Calculated properties

Within r2SCAN meta-GGA, the scandium hafnium carbide ScHf3C4 in I4/m, tetragonal is found to have a cell volume per atom of 13 Å³/atom. Within HSE06 hybrid DFT, the sodium indium gallium selenide Na2InGaSe4 in P2/m, monoclinic is found to have a cell volume per atom of 24 Å³/atom. Within r2SCAN meta-GGA, BaIrO3 (barium iridate) in Pnma, orthorhombic is found to have a cell volume per atom of 15 Å³/atom. In experiments on BaIrO3 (Pm-3m), the volume is 13.79 Å³/atom (diffraction). the palladium telluride Pd3Te2 in P21/m, monoclinic was studied in r2SCAN meta-GGA, where its cell volume per atom equals 22 Å³/atom. Within r2SCAN meta-GGA, the bismuth ruthenium oxide Bi5Ru2O12 in C2/m, monoclinic is found to have a cell volume per atom of 14 Å³/atom. NaNbO3 in P2/c was studied in r2SCAN meta-GGA, where its cell volume per atom equals 14 Å³/atom. Measurements on NaNbO3 (Pbcm) find a volume of 11.88 Å³/atom (diffraction). Within r2SCAN meta-GGA, the hafnium thallium lead boride Hf4TlPbB6 in P3m1, trigonal is found to have a cell volume per atom of 14 Å³/atom. Within r²SCAN+rVV10, intermetallic NaSr2Ni2Zn in P-3m1, trigonal is found to have a cell volume per atom of 29 Å³/atom. Within r²SCAN+rVV10, LiTlBa2Mg4Cr2O8(PO4)4 in R3, rhombohedral is found to have a cell volume per atom of 12 Å³/atom. Within r2SCAN meta-GGA, Ruddlesden-Popper barium orthostannate is found to have a cell volume per atom of 16 Å³/atom. As measured, Ba2SnO4 (I4/mmm) has a volume of 16.17 Å³/atom (diffraction). Within r2SCAN meta-GGA, intermetallic PtCu in P-6m2, hexagonal is found to have a cell volume per atom of 14 Å³/atom. the lead tin telluride PbSn3Te4 in Pm-3m, cubic was studied in r²SCAN+rVV10, where its cell volume per atom equals 32 Å³/atom.